First-principles data

WZrSi2 (space group Pmmm), pressurized to 3 GPa
functional: DFT (r2SCAN)
volume: 15.7 Å³/atom

Zn4SSe2Te (space group Pmm2), -2% strain applied along the [100] axis
functional: HSE03
calculated band gap: 1.86 eV

AgAsSSe (space group P21/m)
functional: DFT-PBEsol
volume: 19.3 Å³/atom

La3Fe5HfO14 (space group P321)
functional: DFT (r2SCAN)
largest spin moment on one atom: 4.020 μB

MoHfO5 (space group I4mm)
functional: DFT-PBEsol
volume: 19.0 Å³/atom

SnSiO4 (space group C2), on the lattice of GeSiO4
functional: vdW-DF
calculated smallest direct gap: 2.292 eV

GaIn2PAs2 (space group P3m1), +1% strain applied along the [0001] axis
functional: SevenNet-l3i5 (machine-learned potential)
energy relative to the unstrained cell: 0.705 meV/atom
uniaxial stress, positive in tension: 0.855 GPa

Sc2CuS3Se (space group P-6m2), +0.75% uniaxial strain along [11-20]
functional: PBE+D3(BJ)
density of states within about 0.2 eV of the Fermi level: 0.326 states/eV per atom
spin polarisation near the Fermi level: -44.95 %
largest spin moment on one atom: 0.152 μB
energy relative to the unstrained cell: 0.284 meV/atom
uniaxial stress, positive in tension: 0.634 GPa

TaPbSe2 (space group P-6m2), at 2 GPa
functional: revPBE
volume: 24.6 Å³/atom
measured: TaPbSe2 (P-6m2) at ambient pressure: volume 23.96 Å³/atom (diffraction)

B8 FeO (space group P63/mmc)
functional: DFT (LDA)
density of states within about 0.2 eV of the Fermi level: 0.866 states/eV per atom
mean Fermi velocity: 1.771 10⁵ m/s
largest spin moment on one atom: 3.203 μB
measured: FeO (Fm-3m): ordered moment 4.03 μB (for Fe, for the composition Fe₀.₉₉O, at 8 K, by neutron diffraction, on a powder)

FeCoNi (space group Imm2), +3% biaxial strain in the (001) plane
functional: DFT (LDA)
density of states within about 0.2 eV of the Fermi level: 1.303 states/eV per atom
mean Fermi velocity: 2.293 10⁵ m/s
spin polarisation near the Fermi level: -72.96 %
largest spin moment on one atom: 2.575 μB

Nb2SeTe3, 2D form, uniaxial strain εxx = -0.8%, x ∥ shortest lattice vector
functional: DFT (LDA)
density of states within about 0.2 eV of the Fermi level: 0.922 states/eV per atom

Al2InN3 (space group Cc), biaxial ε∥ = -1.5%, (010) plane
functional: DFT-PBEsol
volume: 11.7 Å³/atom

CdZnSSe (space group P3m1)
functional: GW (G0W0 from PBEsol)
calculated smallest direct gap: 1.886 eV
measured: Cd0.5Zn0.5S0.5Se0.5 (wurtzite, P63mc): band gap 2.45 eV (film, 300 K, optical transmission)

Cs6OCl4 (space group R-3c), in the Cs6OBr4 lattice
functional: LAK
mean electron mass: 0.45 m_e

SnHfSrPbO6 (space group Pmmm), in the BaSrHfSnO6 lattice
functional: DFT (r2SCAN)
calculated band gap: 3.90 eV

NbTaN2 (space group Pmm2)
functional: DFT (r2SCAN)
remark: doubtful: it includes the strain energy of another functional's geometry
energy relative to the P-6m2 order with 25% unlike pairs: -0.894 meV/atom

CaCdMg2Se4 (space group Cm), biaxial ε∥ = +2%, (001) plane
functional: DFT (r2SCAN)
lattice constant a: 16.34 Å
lattice constant b: 4.441 Å
lattice constant c: 7.407 Å
density: 3.645 g/cm³
mean distance to the nearest neighbour: 2.622 Å
shortest distance from Mg to its first shell of neighbours: 2.567 Å

orthorhombic germanium(II) selenide, -1.5% strain applied along the [001] axis
functional: rev-vdW-DF2
longest distance from Ge to its first shell of neighbours: 2.621 Å
mean transverse strain: 0.492 %

V6Ca2BaO15 (space group P1)
functional: DFT (r2SCAN)
largest spin moment on one atom: 1.000 μB

ScBiH6 (space group Fm-3m)
functional: DFT-PBEsol
energy of formation: 0.23 eV/atom

ZnCd4Se2Te3 (space group Imm2)
functional: Stillinger-Weber (force field)
bulk modulus: 48 GPa

ReW (space group Pm-3m)
functional: DFT-PBE
volume: 15.7 Å³/atom

Ga3InAs4 (space group P-43m)
functional: GFN1-xTB (tight binding)
remark: without LO-TO splitting
top optical phonon: 229 cm-1